DFT results

We ran r²SCAN on Cr2ZrTi2CP4 (space group #44) and found that its calculated band gap is 0.00 eV. When Sc2ZrTiCo4 (space group #123) ((100) biaxial strain, ε = +2.4%) is calculated with MACE-MPA-0 (machine-learned potential), the energy relative to the unstrained cell is 9.710 meV/atom and the mean in-plane stress, positive in tension is 4.178 GPa. When NaBaZnSb (space group F-43m) (on the lattice of NaBaHgSb) is calculated with HSE06 (remark: doubtful), the hole mass (harmonic mean over directions) is 0.683 m_e. Measurements on unstrained MgTe (P63mc) find a volume of 33.00 Å³/atom (diffraction). When wurtzite MgTe (space group #186) ([11-20] axis strained uniaxially by -4.5%) is calculated with PET-OMat-S+D3(BJ) (machine-learned potential), the volume is 32.5 Å³/atom.